Computed values

At the rev-vdW-DF2 level, WReTe4 (P-6m2, No. 187) (external pressure of 1.5 GPa) shows an electronic DOS in a window of about ±0.2 eV centered on the Fermi energy of 0.608 states/eV per atom.

According to DFT (PBE), Fe3CoNi2 (C2/m, No. 12) (+2% [001] uniaxial strain, lateral dimensions fixed) has an electronic DOS in a window of about ±0.2 eV centered on the Fermi energy of 0.908 states/eV per atom, a spin polarisation of the electronic states near the Fermi level of -62.76 %, a highest spin moment of any atom of 2.653 μ_B and a uniaxial stress (+ tensile, − compressive) of 5.984 GPa.

At the rSCAN level, YNbCoAu (Amm2) shows an electronic DOS in a window of about ±0.2 eV centered on the Fermi energy of 0.471 states/eV per atom and an average electron speed at the Fermi level of 3.795 10⁵ m/s.

At the SCAN level, TiAs (P63/mmc, No. 194) shows an electronic DOS in a window of about ±0.2 eV centered on the Fermi energy of 0.459 states/eV per atom.

According to DFT (PBEsol), ZrMoGeSi3 (Amm2, No. 38) (constrained to the WMoGeSi3 lattice) has an electronic DOS in a window of about ±0.2 eV centered on the Fermi energy of 0.379 states/eV per atom.

At the PBE+D3(BJ) level, NbS2 (P-3m1, No. 164) shows an electronic DOS in a window of about ±0.2 eV centered on the Fermi energy of 0.539 states/eV per atom, an average electron speed at the Fermi level of 4.864 10⁵ m/s, a modulus of rigidity (Hill average) of 41.46 GPa, a VRH-averaged elastic modulus E of 98.57 GPa, an elastic stiffness constant C11 of 175.8 GPa and an elastic stiffness constant C12 of 33.24 GPa.

According to SCAN, Cu2GePAs (P4mm) (remark: doubtful) has an electronic DOS in a window of about ±0.2 eV centered on the Fermi energy of 0.345 states/eV per atom.

At the r2SCAN meta-GGA level, NaCaNbBiO6 (F-43m, No. 216) shows an electronic DOS in a window of about ±0.2 eV centered on the Fermi energy of 0.164 states/eV per atom.

According to r2SCAN meta-GGA, Sr2RuO2S2 (Imm2) (+2% biaxial strain in the (001) plane, other dimensions held) (remark: doubtful: the average over energy may be far from the value at the Fermi level itself, and can even change the other way) has an electronic DOS in a window of about ±0.2 eV centered on the Fermi energy of 0.511 states/eV per atom.

According to TPSS, Ni has an electronic DOS in a window of about ±0.2 eV centered on the Fermi energy of 1.628 states/eV per atom, an average electron speed at the Fermi level of 2.845 10⁵ m/s, a spin polarisation of the electronic states near the Fermi level of -79.24 % and a highest spin moment of any atom of 0.663 μ_B. When it is measured, the ordered moment is 0.6 μB (for Ni, reduced to saturation at 0 K).

At the DFT (PBE) level, ReSSe (P-3m1) shows an electronic DOS in a window of about ±0.2 eV centered on the Fermi energy of 0.631 states/eV per atom.

According to r2SCAN meta-GGA, RhIrO4 (Cmmm, No. 65) (applied [100]–[001] shear of +2.25%) has an electronic DOS in a window of about ±0.2 eV centered on the Fermi energy of 0.514 states/eV per atom, an energy difference ΔE with respect to the unstrained lattice of 2.073 meV atom⁻¹ and a σ_shear of 2.781 GPa.

At the r2SCAN meta-GGA level, InLiO (P4/mmm, No. 123) (-0.75% (001) biaxial strain) shows an electronic DOS in a window of about ±0.2 eV centered on the Fermi energy of 0.121 states/eV per atom, an energy difference ΔE with respect to the unstrained lattice of 1.059 meV atom⁻¹ and an average in-plane normal stress (+ tensile, − compressive) of -1.320 GPa.

At the DFT (PBEsol) level, HfTi2IrSi4 (Pm, No. 6) (+1.2% (001) biaxial strain) shows an electronic DOS in a window of about ±0.2 eV centered on the Fermi energy of 0.497 states/eV per atom.

According to WC, BaLaFe2O6 (Fm-3m, No. 225) (-3% [111] uniaxial strain, lateral dimensions fixed) has an electronic DOS in a window of about ±0.2 eV centered on the Fermi energy of 0.315 states/eV per atom, a spin polarisation of the electronic states near the Fermi level of -45.02 % and a highest spin moment of any atom of 2.789 μ_B.

At the PBE+D3(BJ) level, CuSbCl2I2 (P3m1, No. 156) (external pressure of 2 GPa) shows an electronic DOS in a window of about ±0.2 eV centered on the Fermi energy of 0.601 states/eV per atom.

At the DFT (PBEsol) level, Mn2FeNi (P4/mmm) (+1% biaxial strain in the (100) plane) (remark: doubtful) shows an electronic DOS in a window of about ±0.2 eV centered on the Fermi energy of 1.394 states/eV per atom, an average electron speed at the Fermi level of 2.611 10⁵ m/s, an energy difference ΔE with respect to the unstrained lattice of 2.718 meV atom⁻¹ and an average in-plane normal stress (+ tensile, − compressive) of 4.154 GPa.

According to DFT (PBEsol), Cr3Se4 (C2/m, No. 12) (constrained to the Cr3Te4 lattice) has an electronic DOS in a window of about ±0.2 eV centered on the Fermi energy of 0.356 states/eV per atom, a spin polarisation of the electronic states near the Fermi level of 100 % and a highest spin moment of any atom of 3.663 μ_B.

At the RPBE level, TiPd2Zn (P4/mmm) shows an electronic DOS in a window of about ±0.2 eV centered on the Fermi energy of 0.978 states/eV per atom and an average electron speed at the Fermi level of 2.576 10⁵ m/s.

At the DFT (PBE) level, AuCuPdSn (P3m1, No. 156) shows an electronic DOS in a window of about ±0.2 eV centered on the Fermi energy of 0.443 states/eV per atom and an average electron speed at the Fermi level of 7.435 10⁵ m/s.

At the DFT (PBEsol) level, LaTi2S4I (P4/mmm, No. 123) shows an electronic DOS in a window of about ±0.2 eV centered on the Fermi energy of 0.567 states/eV per atom.

At the DFT-LDA level, Li2AgIn (Fm-3m) shows an electronic DOS in a window of about ±0.2 eV centered on the Fermi energy of 0.281 states/eV per atom, an average electron speed at the Fermi level of 11.39 10⁵ m/s, a modulus of rigidity (Hill average) of 29.74 GPa, a VRH-averaged elastic modulus E of 76.34 GPa, an elastic stiffness constant C11 of 74.83 GPa and an elastic stiffness constant C12 of 50.75 GPa.

At the r2SCAN meta-GGA level, Be2YNbSi2 (P-3m1, No. 164) shows an electronic DOS in a window of about ±0.2 eV centered on the Fermi energy of 0.192 states/eV per atom.

At the r2SCAN meta-GGA level, CrFeIr4Ge2 (R-3m, No. 166) shows an electronic DOS in a window of about ±0.2 eV centered on the Fermi energy of 0.641 states/eV per atom, a spin polarisation of the electronic states near the Fermi level of 17.36 % and a highest spin moment of any atom of 3.313 μ_B.